PBEsol+DMFT gives stannite-type CuMn2InSe4 (I-42m) (+0.5% uniaxial strain along [110]) a maximum long-time d-shell magnetic moment in the paramagnetic phase of 4.810 μ_B and a highest instantaneous on-site magnetic moment of the d electrons of 4.830 μ_B.
DFT-PBEsol gives Ba2PtNi3 (R-3m) (-2% uniaxial strain along [0001]) a cell volume per atom of 17.9 Å3/atom.
N12 gives Sn3Pb3S2Te4 (Pm) (+0.5% uniaxial strain along [100]) a total energy per atom referenced to zero strain of 0.070 meV atom⁻¹ and a σ_uniaxial (tensile > 0) of 0.166 GPa.
DFT (LDA) predicts that NbPdSi (Pnma) ((001) biaxial strain, ε_∥ = +2%, ε_⊥ = 0) has an average DOS within approximately ±0.4 eV of the Fermi level of 0.587 states/eV per atom.
MACE-MPA-0 (machine-learned potential) gives Sr3Mg2Bi4 (C2/m) a cell volume per atom of 34.3 Å3/atom.
r2SCAN+D3(BJ) gives ScSe3 (Cmcm) a cell length a of 3.786 Å, a lattice parameter b of 23.40 Å, a lattice constant c of 3.786 Å, a ρ_calc of 5.582 g/cm^3 and an average nearest-neighbor distance of 2.737 Å.
DFT (r2SCAN) gives Cs4RbAuO2Te (P4/mmm) (keeping the Cs4RbAuO2Se lattice) (remark: doubtful) a m_h* (harmonic average over directions) of 1.745 mₑ.
hybrid DFT (HSE06) gives Mg3S2Se (R3m) an average electron effective mass of 0.25 mₑ.
DFT (r2SCAN) gives Mg2Hg4SSe5 (P3m1) (-3% biaxial strain in the (0001) plane, other dimensions held) a total energy per atom referenced to zero strain of 19.32 meV atom⁻¹ and an average of the two in-plane principal stresses (tension taken as positive) of -3.874 GPa.
DFT-PBEsol predicts that Sc3Hf3MnTeSe (P-6) (ferromagnetic) has a magnetic moment per atom of 0.10 μB/atom.
DFT-PBEsol gives Ca2AlBiO6 (I4/m) (remark: doubtful) a m_h* (harmonic average over directions) of 1.882 mₑ.
DFT-PBEsol predicts that platinum monogermanide (PtGe) (P6_3/mmc) has a Debye temperature from elastic constants of 250.1 K. When PtGe (orthorhombic MnP-type, Pnma) is measured, the Debye temperature is 274 K (ceramic, calorimetric, low-temperature specific heat fit below 6 K).
r2SCAN+D3(BJ) gives InGa2Sb3As6 (P3m1) an average DOS within approximately ±0.4 eV of the Fermi level of 0.300 states/eV per atom.
WC predicts that In2S2Te (Immm) has a cell volume per atom of 27.5 Å3/atom.
DFT (LDA) gives TiFe2Si (Fm-3m) (keeping the TiFe2Ge lattice) a computed min. direct gap of 0.299 eV. When TiFe2Si (full Heusler L2_1, Fm-3m) is measured, the band gap is 0.4 eV (film, 300 K, optical absorption).
mBEEF predicts that LaAgN (P4/nmm) has a cell volume per atom of 24.5 Å3/atom.